Simulation summary

Task: estimate the DFT-r2SCAN result for CaCoZn3 in Cmcm.
Answer: d(log moment)/d(log volume) 0.50 and B 67.2 GPa

Q: What does r2SCAN+rVV10 give for Cr<sub>2</sub>TiTe<sub>6</sub> in C2/m?
A: The d(log moment)/d(log volume) is 0.38 and the B is 31.6 GPa.

Q: What does DFT-r2SCAN give for FeRhIrPt in Pmmm?
A: The d(log moment)/d(log volume) is 0.47 and the B is 268 GPa.

Q: What does DFT-r2SCAN give for Sc13Zr3 in Amm2?
A: The d(log moment)/d(log volume) is 0.28 and the B is 62.2 GPa.

Task: estimate the DFT-r2SCAN result for ScZrInAl in P4mm.
Answer: d(log moment)/d(log volume) 2.71 and B 88.2 GPa

Q: What does DFT-r2SCAN give for Ti<sub>3</sub>Zn<sub>2</sub>In<sub>2</sub> in Cmmm?
A: The d(log moment)/d(log volume) is 3.41 and the B is 103 GPa.

Task: estimate the DFT-r2SCAN result for Mn<sub>4</sub>Co<sub>11</sub>Ga<sub>5</sub> in R-3m.
Answer: d(log moment)/d(log volume) 0.88 and B 182 GPa

Task: estimate the DFT-r2SCAN result for La<sub>4</sub>AgIn in P2<sub>1</sub>/m.
Answer: d(log moment)/d(log volume) 4.42 and B 39.7 GPa

Task: estimate the DFT-r2SCAN result for MnPd3Pt2 in Cmmm.
Answer: d(log moment)/d(log volume) 0.29 and B 196 GPa

Task: estimate the DFT-r2SCAN result for rock-salt YbAs.
Answer: d(log moment)/d(log volume) -0.30 and B 66.1 GPa
In experiments on YbAs (Fm-3m), the bulk modulus is 85 GPa (295 K, synchrotron powder X-ray diffraction under pressure).

Task: estimate the DFT-r2SCAN result for CaIrO3 in Cmcm.
Answer: d(log moment)/d(log volume) 0.55 and B 177 GPa
As measured, it has a bulk modulus of 180.2 GPa (powder, in situ x-ray diffraction under pressure).

Q: What does DFT-r2SCAN give for tetragonal YbC<sub>2</sub>?
A: The d(log moment)/d(log volume) is -1.97 and the B is 76.6 GPa.